Simulation summary

Se in P3₁21, +1% strain applied along the [0001] axis
functional: HSE06@PBE
calculated band gap: 0.91 eV
experiment: unstrained Se (grey (trigonal), P3121): band gap 1.8 eV

TiSi (titanium silicide) in Fm3̄m
functional: GGA-PBE
density of states within about 0.2 eV of the Fermi level: 0.294 states/eV per atom
mean Fermi velocity: 3.487 10⁵ m/s

HgZnSTe in P3m1
functional: r²SCAN
lowest optical phonon at the zone centre (negative if imaginary): 29.17 cm⁻¹

Ca₂RuO₄ (calcium ruthenium oxide) in Cmce, +1% isotropic strain within the (001) plane
functional: GGA-PBEsol
net moment: 0.16 μB per atom

TaNb4P5 in P-6m2
functional: PET-OMat-S (machine-learned potential)
energy of formation: -0.98 eV per atom

Ge₂WO₅ in C2/m
functional: PET-MAD-S 1.6 (machine-learned potential)
lowest optical phonon at the zone centre (negative if imaginary): 44.79 cm⁻¹

Ni in Fm3̄m, at 6 GPa
functional: r²SCAN
density of states within about 0.2 eV of the Fermi level: 1.247 states/eV per atom
mean Fermi velocity: 3.511 10⁵ m/s
spin polarisation near the Fermi level: -77.28 %
largest spin moment on one atom: 0.729 μB
experiment: Ni (Fm-3m) at ambient pressure: ordered moment 0.62 μB (for Ni, neutron scattering)

BaSc2SnO6 in P4/mmm
functional: MACE-MPA-0 (machine-learned potential)
energy of formation: -2.52 eV per atom

PbFe2OS2 in Pmmn
functional: GGA-PBEsol
volume: 17.4 Å³ per atom

CdZn2Se3 in P3m1, +0.5% uniaxial strain along [11-20]
functional: GGA-PBE
hole mass (harmonic mean over directions): 0.250 m_e
energy relative to the unstrained cell: 0.115 meV/atom
uniaxial stress, positive in tension: 0.281 GPa

WNbS4 in P-6m2, +1% biaxial strain in the (0001) plane, other dimensions held
functional: GGA-PBE
calculated band gap: 0.00 eV

Al₄P₂AsSb in Pmm2
functional: LDA
remark: without LO-TO splitting
top optical phonon: 407 cm⁻¹

HgCdSeTe in P222₁
functional: r²SCAN
energy relative to the Pmm2 order: -0.733 meV/atom

VPd₃Ni₂SiGe₂ in Pm
functional: GGA-PBEsol
shortest distance from Pd to its first shell of neighbours: 2.488 Å
longest distance from Pd to its first shell of neighbours: 3.178 Å

PtIr₃Si₄ (platinum iridium silicide) in P4mm
functional: GGA-PBEsol
density of states within about 0.2 eV of the Fermi level: 0.546 states/eV per atom

Cd₃HgTe₄ (cadmium mercury telluride) in P4̄3m
functional: Stillinger-Weber (force field)
shear modulus (Hill average): 18.47 GPa
Young's modulus (Hill average): 48.40 GPa
elastic constant C11: 61.57 GPa
elastic constant C12: 33.03 GPa
elastic constant C44: 21.94 GPa
Poisson's ratio (Hill average): 0.310